DFT results

compound	space group	case	experiment	theory	result
SbTeI	C2/m	on the r2SCAN+rVV10 structure	-	G0W0@PBE	calculated lowest direct bandgap 1.69 eV
Mo	-	-	longitudinal speed of sound = 6250 m/s, or 6.25 km/s (bcc), transverse speed of sound = 3.35 km/s (polycrystal, 295 K), Debye temperature = 450 K (calorimetric, low-temperature limit)	revPBE	v_L 6.40 km s⁻¹; transverse sound velocity 3.41 km s⁻¹; θ_D 450 K
c-Hf3N4	-	-	-	rVV10	shear modulus (isotropic average) 108 GPa; polycrystalline Young's modulus E 276 GPa; Poisson's ratio (polycrystalline average) 0.272; stiffness matrix element C11 371 GPa; stiffness matrix element C12 117 GPa; stiffness matrix element C13 117 GPa
Sr2PbO4-type Cd2SnO4	-	-	-	r²SCAN+rVV10	ΔE_f -1.62 eV per atom
K2ReH9	#189	r2SCAN-optimized structure	-	HSE06 with spin-orbit coupling	calculated band-gap energy 6.33 eV
Cr2GaC	#194	-	a = 2.88, c = 12.61 Å (MAX phase)	RPBE	cell length a 2.902 angstrom; lattice parameter c 12.653 angstrom
Mg2Cu	Fddd	-	volume = 18.22 Å³/atom (diffraction)	r²SCAN+D4	volume 17.6 Å3/atom
monoclinic GaTe	#12	r2SCAN+rVV10 optimized structure	band gap = 1.8 eV (layered, 0 K)	HSE06 with spin-orbit coupling	calculated band-gap energy 1.62 eV
antifluorite Mg2Sn	Fm-3m	-	formation enthalpy = -75 kJ/mol (experimental value quoted from earlier work)	r²SCAN0	ΔE_f -0.30 eV per atom
antifluorite Mg2Ge	#225	-	bulk modulus = 54.6 GPa (Voigt average from measured stiffnesses)	B3LYP	bulk modulus 52 GPa
rock-salt LiCl	-	-	bulk modulus = 28.73 GPa (rock salt, 300 K, adiabatic, ultrasonic pulse)	LDA	bulk modulus 41 GPa
HgSO4	#31	-	formation enthalpy = -704.17 kJ/mol, or -1.2164 eV/atom (298 K)	LDA	ΔE_f -1.32 eV per atom